trigonal SiGe (space group P3m1), under an applied pressure of 2 GPa; HSE06 hybrid DFT; calculated direct band gap: 1.201 eV
beta-quartz SiO2, -0.75% biaxial strain parallel to (10-10); HSE06@PBE; calculated direct band gap: 7.683 eV [observed: unstrained SiO2 (P42/mnm): optical gap 8.75 eV (single crystal, 290 K, optical absorption threshold)]
hexagonal Sc2MgC2 (space group P-6m2), -1% biaxial strain parallel to (0001); GGA-PBE; length of lattice vector a: 3.609 angstrom; c-axis length: 6.856 angstrom; density: 2.968 g/cm3; average nearest-neighbour interatomic distance: 2.191 angstrom; shortest bond length from Sc to its first coordination sphere: 2.178 angstrom; longest Sc–neighbour distance in the first coordination sphere: 2.500 angstrom
monoclinic FeCaSi2O6 (space group C2/c), in the ferromagnetic phase; r2SCAN meta-GGA (remark: doubtful: it includes the strain energy of another functional's geometry); formation energy per atom: -2.83 eV per atom [observed: FeCaSi2O6 (hedenbergite, C2/c): formation enthalpy -2843.4 kJ/mol (298.15 K)]